Calculated properties

At the DFT-LDA level, Rb₂BaSiO₄ in C2/m shows a crystal density of 4.64 g/cc.
According to r2SCAN+rVV10, Cs₃GeTe₃ in C2/c (nonmagnetic calculation) has a crystal density of 4.65 g/cc and an E_coh of 3.00 eV per atom.
At the r2SCAN meta-GGA level, cubic Sc₂O₃ shows a crystal density of 3.85 g/cc and an E_coh of 7.17 eV per atom. In the lab, it shows a density of 3860 kg/m³ (cubic) and a cohesive energy of 7.03 eV per atom (with the zero-point motion left in, extrapolated to 0 K, from enthalpies of formation and atomisation).
According to r2SCAN meta-GGA, GeOs₄Te₇ in R3 has a crystal density of 10.94 g/cc, an energy above the lowest-energy combination of other phases of 148 meV atom⁻¹, an E_coh of 4.34 eV per atom and a density of states at the Fermi energy of 0.61 per eV per atom.
According to DFT-LDA, NiBi in Cmcm has a crystal density of 12.54 g/cc, an energy above the lowest-energy combination of other phases of 83 meV atom⁻¹ and a density of states at the Fermi energy of 0.59 per eV per atom.
According to DFT (PBEsol), Bi2ThHfO7 in Cmcm has a crystal density of 9.77 g/cc and an energy above the lowest-energy combination of other phases of 63 meV atom⁻¹.
At the r2SCAN meta-GGA level, LaRuSnH in Pnma shows a crystal density of 8.13 g/cc, an energy above the lowest-energy combination of other phases of 71 meV atom⁻¹, an E_coh of 4.51 eV per atom and a density of states at the Fermi energy of 0.56 per eV per atom.
At the r2SCAN meta-GGA level, Ba₂Sr₂As₃ in I2₁3 shows a crystal density of 4.89 g/cc, an energy above the lowest-energy combination of other phases of 62 meV atom⁻¹, an E_coh of 3.62 eV per atom and a density of states at the Fermi energy of 0.94 per eV per atom.
At the r2SCAN meta-GGA level, Rb₄W₄O₁₃ in P4/mmm shows a crystal density of 7.44 g/cc, an energy above the lowest-energy combination of other phases of 82 meV atom⁻¹, an E_coh of 5.69 eV per atom and a density of states at the Fermi energy of 0.17 per eV per atom.
According to r2SCAN meta-GGA, BaSr₂Fe₂N₄ in Immm has a crystal density of 4.73 g/cc, an energy above the lowest-energy combination of other phases of 31 meV atom⁻¹ and an E_coh of 4.45 eV per atom.
At the r2SCAN+rVV10 level, InAsSe₃ in Cmc2₁ shows a crystal density of 5.72 g/cc, an energy above the lowest-energy combination of other phases of 4 meV atom⁻¹ and an E_coh of 3.15 eV per atom.
According to DFT (PBEsol), Co2Ga2GeSb in R3m has a crystal density of 7.96 g/cc, an energy above the lowest-energy combination of other phases of 116 meV atom⁻¹ and a density of states at the Fermi energy of 0.67 per eV per atom.
According to r2SCAN+rVV10, CsB₄H in I4/mmm has a crystal density of 3.68 g/cc, an energy above the lowest-energy combination of other phases of 68 meV atom⁻¹ and an E_coh of 4.90 eV per atom.
According to r2SCAN meta-GGA, HfW₈ in I4/mmm has a crystal density of 18.63 g/cc, an energy above the lowest-energy combination of other phases of 48 meV atom⁻¹, an E_coh of 7.80 eV per atom and a density of states at the Fermi energy of 0.33 per eV per atom.
At the r2SCAN meta-GGA level, Ta₂W₆CoAl in Cmmm shows a crystal density of 16.49 g/cc, an energy above the lowest-energy combination of other phases of 96 meV atom⁻¹, an E_coh of 7.29 eV per atom and a density of states at the Fermi energy of 0.42 per eV per atom.
According to r2SCAN+rVV10, Bi₃Te in Pmm2 has a crystal density of 9.29 g/cc, an energy above the lowest-energy combination of other phases of 93 meV atom⁻¹, an E_coh of 2.56 eV per atom and a density of states at the Fermi energy of 0.73 per eV per atom.
At the r2SCAN meta-GGA level, Lu4AuTa11O36 in P-1 shows a crystal density of 9.14 g/cc, an energy above the lowest-energy combination of other phases of 45 meV atom⁻¹ and an E_coh of 7.09 eV per atom.
At the r2SCAN meta-GGA level, Ta₃₆InSi₁₇C₁₈ in P6̄m2 shows a crystal density of 12.26 g/cc, an energy above the lowest-energy combination of other phases of 112 meV atom⁻¹, an E_coh of 7.54 eV per atom and a density of states at the Fermi energy of 0.28 per eV per atom.
According to HSE06 hybrid DFT, La₇BiTi₈Sb₈O₄₈ in P312 has a crystal density of 5.66 g/cc and an energy above the lowest-energy combination of other phases of 4 meV atom⁻¹.
According to r2SCAN meta-GGA, La₂Ti₂Si₂O₁₁ in P2₁/c has a crystal density of 4.69 g/cc, an energy above the lowest-energy combination of other phases of 53 meV atom⁻¹ and an E_coh of 6.78 eV per atom.
According to r2SCAN meta-GGA, NaScHf₂S₆ in C2/m has a crystal density of 4.28 g/cc, an energy above the lowest-energy combination of other phases of -7 meV atom⁻¹ and an E_coh of 5.46 eV per atom.
According to r2SCAN meta-GGA, MnV₂S₃ in Immm has a crystal density of 4.23 g/cc, an energy above the lowest-energy combination of other phases of 88 meV atom⁻¹ and an E_coh of 4.73 eV per atom.
At the r2SCAN meta-GGA level, CaBi₂O₄ in P4₂/mbc shows a crystal density of 6.36 g/cc, an energy above the lowest-energy combination of other phases of 42 meV atom⁻¹ and an E_coh of 4.41 eV per atom.
At the r2SCAN meta-GGA level, TaW₃₀N₄₈ in P3̄1m shows a crystal density of 12.16 g/cc, an energy above the lowest-energy combination of other phases of 85 meV atom⁻¹, an E_coh of 6.53 eV per atom and a density of states at the Fermi energy of 0.19 per eV per atom.